## Sm5MgBi3 in P6_3/mcm
the Hubbard-I limit (on PBEsol, with multiplets scaled to measurement) results
unoccupied 4f level position (EF = 0): 0.42 eV
rare-earth valence (Hubbard-I): 3

## SmAg2Sn2 in I4/mmm
the Hubbard-I limit (on PBEsol, with multiplets scaled to measurement) results
unoccupied 4f level position (EF = 0): 0.27 eV
rare-earth valence (Hubbard-I): 3